PBE+D3(BJ) predicts that the (11-20) InBP2 surface (space group P3m1) (3.7 Å thick layer) has a theoretical bandgap of 0.92 eV.

GGA-PBE gives a Ga dopant on a Si site (Ga_Si) in B20 nickel monosilicide (space group P2_13) (on 1 of 16 sublattice sites) a unit-cell parameter a of 4.526 Å, an average nearest-neighbor distance at the 7-coordinate dopant site of 2.496 Å and a relative variation of the volume per atom of 0.484 %.

PET-OMAD-S (machine-learned potential) predicts that ordered Cd0.5Zn0.5S (space group R3m) has a cell volume per atom of 21.9 A^3/atom.

GGA-PBEsol gives KGdO2 (space group R-3m) a largest atomic spin magnetic moment of 6.772 μ_B.

PET-OMat-S (machine-learned potential) gives the (001) PtCu2 surface (space group I4/mmm) (19.6 Å thick layer) an E_surf of 1.64 J m⁻².

GGA-PBE predicts that ordered Si0.5Ge0.5O2 (space group P2_1) has a cell volume per atom of 15.8 A^3/atom.

GGA-PBEsol gives the (11-20) HgPbSTe surface (space group R3m) (4.8 Å thick layer) a valence band maximum below the vacuum level of 5.20 eV.

GGA-PBEsol gives the (101) surface of β-copper(I) tetraiodomercurate(II) (5.4 Å thick layer) an electron affinity of 3.91 eV.

GGA-PBEsol predicts that the (001) surface of copper (Cu) (space group Fm-3m) (7.1 Å thick layer) has a work function Φ of 4.70 eV. In the lab, it shows a work function of 4.6 eV (single crystal, (001) face).

GGA-PBEsol gives the (110) rocksalt zirconium nitride surface (4.8 Å thick layer) an E_surf of 2.99 J m⁻².

GGA-PBEsol gives the (010) Al5PAs3Sb surface (space group Imm2) (8.2 Å thick layer) a valence band maximum below the vacuum level of 4.88 eV.

PET-OMat-S+D3(BJ) (machine-learned potential) predicts that ZrGeO4 (space group I41/a) has a cell volume per atom of 10.6 A^3/atom. Experimentally, it has a volume of 10.41 Å³/atom (diffraction).

GGA-PBEsol gives Sn3MgO4 (space group P-1) a m_h* (harmonic average over directions) of 1.089 m0.

r²SCAN predicts that the (11-20) Nb2CSb MAX phase surface (5.0 Å thick layer) has a theoretical bandgap of 0.00 eV.

GGA-PBEsol predicts that a Se dopant on a P site (Se_P) in LaIrP (space group I4_1md) (on 1 of 10 sublattice sites) has a substitution energy of 0.20 eV.

DFT-LDA predicts that TiClF (space group P6_3/mmc) has a heat of formation of -2.13 eV per atom.

GGA-PBEsol predicts that a neutral O vacancy defect (Vac_O) (site 1 of 2) in ordered Ga0.5Al1.5O3 (space group R3) (periodic cell with 40 atoms) has a theoretical largest energy gap near the Fermi level of 3.671 eV and a theoretical gap between the highest occupied and lowest unoccupied levels of 3.671 eV. When Ga0.5Al1.5O3 (alloy, R-3c) is measured, the band gap is 7.88 eV (film, XPS energy-loss onset).

r²SCAN gives the (001) NaBiO2 surface (space group P2_1/m) (12.9 Å thick layer) (remark: doubtful: the cells may differ in a second way, such as a distortion that only some of them made, so their differences needn't come from the stated change) a theoretical minimum direct band gap of 2.732 eV.

GGA-PBEsol predicts that ordered Co2Si0.5Ge0.5 (space group P2_1/m) has a net magnetic moment μ of 0.17 μ_B/atom.

GGA-PBEsol gives the (111) surface of strontium hydride (SrH2) (space group Fm-3m) (13.5 Å thick layer) an electron affinity of 2.84 eV.

GGA-PBE predicts that the (010) ordered Sn0.5Ge0.5O2 surface (space group P2_12_12) (10.2 Å thick layer) has a mean NN distance of 1.883 Å, a vertical distance between the film's topmost and bottommost nuclei of 9.774 Å and a smallest interatomic separation of 1.759 Å.

DFT-LDA gives the (11-20) PtCuAl3 surface (space group P3m1) (8.5 Å thick layer) a work function Φ of 4.66 eV.

HSE06@PBE gives a sheet of In3Se2S (space group Cm) (1 layer) a theoretical minimum direct band gap of 2.544 eV.

PBE+D3(BJ) gives InAlGa2P4 (space group Cm) a theoretical minimum direct band gap of 1.238 eV.

HSE06@PBE gives the (110) surface of stishovite (silica) (space group P4_2/mnm) (11.8 Å thick layer) a theoretical bandgap of 5.94 eV. As measured, bulk SiO2 (P42/mnm) has an optical gap of 8.75 eV (single crystal, 290 K, optical absorption threshold).

GGA-PBEsol gives palladium sulfide (PdS) (space group P4_2/mmc) an elastic modulus C44 of 12.69 GPa, a polycrystalline Poisson's ratio ν (Hill average) of 0.418, a speed of sound (longitudinal, polycrystalline) of 4.776 km s⁻¹, a speed of sound (shear waves, polycrystal) of 1.794 km s⁻¹ and a θ_D^el of 229.7 K.

DFT-LDA predicts that a Nb dopant on a Ti site (Nb_Ti) in titanium orthosilicate (TiSiO4) (space group Cmmm) (on 1 of 4 sublattice sites) has a substitution energy of 1.28 eV.

GGA-PBEsol gives the (100) GeSi2 surface (space group C2/m) (hydrogen-terminated film, 11.7 Å thick) a theoretical bandgap of 0.86 eV.

revPBE+D3(BJ) gives a neutral Al vacancy defect (Vac_Al) (site 1 of 3) in GaAl5N6 (space group R3) (periodic cell with 48 atoms) a net μ_spin per cell of 3 μ_B and a largest atomic spin magnetic moment of 0.704 μ_B.

PBE+D4 predicts that Al6As3Sb2P (space group Cm) has a heat of formation of -0.33 eV per atom.

revPBE predicts that Fe3Ru (space group Pm-3m) (remark: doubtful: it includes the strain energy of another functional's geometry) has a heat of formation of 0.31 eV per atom.

GGA-PBE gives RhCo2Ni (space group Pmm2) a heat of formation of 0.03 eV per atom.